Simulation summary

* orthorhombic Si$_2$CGe (Pmn2$_1$, No. 31): r²SCAN cell parameter a 3.363 angstrom, unit cell dimension b 6.284 angstrom, lattice parameter c 5.621 angstrom, ρ$_{calc}$ 3.937 g/cc, mean nearest-neighbour distance 2.028 angstrom, distance from silicon to the closest atom in its first coordination shell 1.915 angstrom
* orthorhombic YLaO$_3$ (Pnma, No. 62), (001)-plane biaxial strain: +1.2%: evGW0@PBEsol calculated E$_g$ (direct) 7.953 eV
* SnFe3Ge2 (P6/mmm): HSE06 lowest q = 0 optical phonon frequency ν$_{opt}$ (minus sign if imaginary) 57.57 cm-1
* tetragonal K$_2$PI$_5$ (I4mm, No. 107): r²SCAN average high-frequency dielectric constant 4.268, orientationally averaged refractive index in the long-wavelength limit 2.066, optical anisotropy Δn (n$_e$ − n$_o$) -0.312
* tetragonal ordered Rb$_{0.5}$Na$_{0.5}$GaSi (P4mm, No. 99): r²SCAN ρ$_{calc}$ 3.341 g/cc, mean nearest-neighbour distance 2.801 angstrom, cell parameter a 4.185 angstrom, lattice parameter c 8.630 angstrom, average of the 4 shortest interatomic distances from the Ga site 2.586 angstrom
* tetragonal CuRuZrSc (P4mm, No. 99): LDA electronic density of states near the Fermi level (within about 0.2 eV) 0.807 states/eV per atom
* Ru3Zn (Pmmm): HISS mean atomic volume 13.2 Å³ per atom
* orthorhombic AgPdRhTa (Pmmm, No. 47): r²SCAN ρ$_{calc}$ 13.29 g/cc, mean nearest-neighbour distance 2.695 angstrom, cell parameter a 3.657 angstrom, unit cell dimension b 3.959 angstrom, lattice parameter c 4.300 angstrom, average of the 12 shortest interatomic distances from the Ta site 2.813 angstrom
* hexagonal AlB$_2$ (P6/mmm, No. 191): HISS (remark: without LO-TO splitting) highest optical phonon frequency at Γ 1007 cm-1 [measured: highest zone-centre phonon = 980 cm⁻¹ (hexagonal AlB2-type, Raman scattering)]
* inverse Heusler CoFe$_2$Si: AM05 electronic density of states near the Fermi level (within about 0.2 eV) 0.447 states/eV per atom, mean magnitude of the group velocity on the Fermi surface 3.782 10⁵ m/s, spin polarisation in the vicinity of the Fermi level 36.76 %, largest local spin magnetic moment μ$_{spin}$ 2.573 μ_B
* Y3AlN4 (R-3m): r²SCAN calculated electronic band gap 0.78 eV
* monoclinic ordered Na$_{0.5}$Cs$_{0.5}$LaTe$_2$ (P2/m, No. 10), lattice parameters set to NaLa$_2$TlTe$_4$ values: MACE-MPA-0 (machine-learned potential) (remark: without LO-TO splitting) highest optical phonon frequency at Γ 147 cm-1
* ScGaN2 (P2/m): PBEsol E$_f$ -1.10 eV/atom
* cubic ZnPd$_2$Ni (Fm$\bar{3}$m, No. 225), lattice parameters set to NiAu$_2$Zn values: r²SCAN electronic density of states near the Fermi level (within about 0.2 eV) 0.889 states/eV per atom, mean magnitude of the group velocity on the Fermi surface 2.236 10⁵ m/s, spin polarisation in the vicinity of the Fermi level -79.96 %, largest local spin magnetic moment μ$_{spin}$ 0.914 μ_B, direction-averaged Drude plasma frequency 4.570 eV, ρ × λ (directional average) 12.18 10⁻¹⁶ Ω m²
* anti-ThCr2Si2-type BiGd$_2$O$_2$, (001)-plane biaxial strain: -1%: r²SCAN (remark: without LO-TO splitting) highest optical phonon frequency at Γ 521 cm-1
* LaNi4In (F-43m): r²SCAN mean atomic volume 15.2 Å³ per atom